| Formula | Space group | System | Functional | Remark | Computed band-gap energy [eV] | experimental value |
|---|---|---|---|---|---|---|
| P$_2$O$_2$F$_4$ | P2$_1$/m, #11 | - | PBE+D3 | - | 5.18 | - |
| IrSeBr | C2/m, #12 | start: r²SCAN | GW (G0W0 from r2SCAN) | - | 1.65 | - |
| CaGe(PO$_4$)$_2$ | C2/c, #15 | - | DD-r2SCANH with spin-orbit coupling | - | 8.67 | - |
| La$_2$Ti$_3$O$_9$ | Cmmm, #65 | - | HSE06 | - | 3.49 | - |
| EuAl$_2$H$_8$ | C2/m, #12 | - | r2SCAN | - | 0.00 | - |
| Ta$_2$MnFe$_3$ | P6$_3$/mmc, #194 | - | r2SCAN | - | 0.00 | - |
| rubidium tantalate | Amm2, #38 | - | r2SCANh | - | 3.66 | - |
| GdScGe | I4/mmm | - | r2SCAN | - | 0.00 | - |
| KPd3Br7 | P2 | - | HSE06 | - | 2.26 | - |
| HgBrCl | Cmc2$_1$, #36 | - | DD-r2SCANH with spin-orbit coupling | - | 4.51 | - |
| AuInO$_2$ | R-3m, #166 | - | r2SCAN+rVV10 | - | 0.26 | - |
| Li2TiF6 | P-31m | - | r2SCAN | - | 5.22 | - |
| PbZn2SnO6 | R3 | - | HSE06 | - | 2.21 | - |
| HgHfF$_6$ | P-6, #174 | - | r2SCAN | - | 4.21 | - |
| CsAs$_2$F$_7$ | C2/m, #12 | - | HSE06 | - | 6.08 | - |
| sodium manganese dioxide | R-3, #148 | - | r2SCAN+U | - | 2.10 | - |
| As$_4$S | C2/c, #15 | - | HSE06 | - | 0.44 | - |
| LiMg$_2$F$_5$ | Cc, #9 | - | HSE06 | - | 9.71 | - |
| Ba$_2$AuI$_5$ | C2/m, #12 | - | HSE06 | - | 4.06 | - |
| strontium hexafluoroplumbate | R-3, #148 | - | r2SCAN+rVV10 | - | 4.45 | - |
| Cs$_2$AgAsCl$_6$ | P4mm, #99 | - | DD-r2SCANH with spin-orbit coupling | - | 1.78 | - |
| NiSe$_6$I$_2$ | P-1, #2 | - | HSE06 | - | 1.56 | - |
| CaPdTe | P63mc | - | PBE | - | 0.00 | - |
| FeGaTeO$_6$ | Cmmm, #65 | - | r2SCAN+U | - | 2.43 | - |
| Ag4P2O7 | Cm | - | HSE06 | - | 2.44 | - |
| PdGeSe | Pca21 | - | r2SCAN+rVV10 | - | 0.00 | - |
| β-V$_2$O(PO$_4$) | I4$_1$/amd, #141 | - | PBE | - | 0.00 | V2O(PO4) (C2/c): band gap 0.48 eV (thermal activation of resistivity) |
| GdNi$_5$H$_3$ | P31m, #157 | - | r2SCAN | - | 0.00 | - |
| wolframite-type scandium tantalate | - | - | HSE06 | - | 5.84 | - |
| EuAuBi | P6$_3$mc, #186 | - | r2SCAN | - | 0.00 | - |
| PmTeCl | P4/nmm, #129 | - | r2SCAN+rVV10 | 4f levels left out | 0.74 | - |
| InAs | P4/nmm | - | PBE | - | 0.00 | InAs (zincblende, F-43m): band gap 0.35 eV (300 K) |